BaMgGe (space group P4/nmm) by r²SCAN -> volume 28.8 Å³ per atom [measured: volume 28.42 Å³/atom (diffraction)]
La13CoPdBi10Te3 (space group R3) by r²SCAN -> volume 34.5 Å³ per atom
La4O5 (space group P-3m1) by r²SCAN -> volume 18.2 Å³ per atom
Cd2Ga3P3Se2 (space group Imm2) by r2SCAN+rVV10 -> volume 22.9 Å³ per atom
La3Hf4N4 (space group P-3m1) by r²SCAN -> volume 17.6 Å³ per atom
Ca2La2O5 (space group Cmcm) by r²SCAN -> volume 15.7 Å³ per atom
BeAl2SiN4 (space group Pc) by r²SCAN -> volume 9.3 Å³ per atom
Sc3NbFe4Co2Be2 (space group Cm) by BEEF-vdW -> volume 13.4 Å³ per atom
Be12Sb4O21 (space group Cmc21) by r²SCAN -> volume 9.2 Å³ per atom
GeTeS (space group Pmmn) by r2SCAN+rVV10 -> volume 27.2 Å³ per atom
NdMnGe (space group P4/nmm) by r²SCAN -> volume 21.7 Å³ per atom
In2Al (space group P-1) by r²SCAN -> volume 23.1 Å³ per atom
Y3Pt4Ge4 (space group Immm) by r²SCAN -> volume 18.6 Å³ per atom
Sc2WTe5 (space group P-1) by r2SCAN+rVV10 -> volume 29.1 Å³ per atom
LiVTe2 (space group C2/m) by r²SCAN -> volume 23.5 Å³ per atom
AgBi2GaO5 (space group P21) by r2SCAN+rVV10 -> volume 15.2 Å³ per atom
HfW2 (space group P63/mmc), no spin by r²SCAN -> volume 18.2 Å³ per atom [measured: HfW2 (Fd-3m): volume 18.16 Å³/atom (diffraction)]
LaTiVO6 (space group P-1) by r²SCAN -> volume 12.7 Å³ per atom
VAu3 (space group Pm-3m) by r2SCAN+rVV10 -> volume 16.8 Å³ per atom
TiCu3P2 (space group P21/c) by r2SCAN+rVV10 -> volume 13.1 Å³ per atom
Ra2BaWO6 (space group Fm-3m) by r²SCAN -> volume 17.7 Å³ per atom
SrMgFe2 (space group I4/mmm) by r²SCAN -> volume 24.1 Å³ per atom
RaOs2O6 (space group P-1) by r²SCAN -> volume 13.0 Å³ per atom
Y2Cr2S5 (space group Pbam) by r2SCAN+rVV10 -> volume 19.8 Å³ per atom
Mg4NiMn3O8 (space group C222) by HSE -> volume 9.9 Å³ per atom
rutile RuO2, no spin by r²SCAN -> volume 10.4 Å³ per atom [measured: RuO2 (P42/mnm): volume 10.46 Å³/atom (diffraction)]
brannerite-type MnV2O6 (space group C2/m) by r2SCAN+U -> volume 11.3 Å³ per atom [measured: volume 11.39 Å³/atom (diffraction)]
GaVO2 (space group R-3m) by r²SCAN -> volume 11.2 Å³ per atom
Ag2HfSiO5 (space group Pna21) by r²SCAN -> volume 12.7 Å³ per atom
MoTc2Ni3Si3 (space group Pnma) by r²SCAN -> volume 12.2 Å³ per atom
ScAlZrSe5 (space group P63mc) by r2SCAN+rVV10 -> volume 24.1 Å³ per atom
TiNbNi2 (space group Pm) by r²SCAN -> volume 13.6 Å³ per atom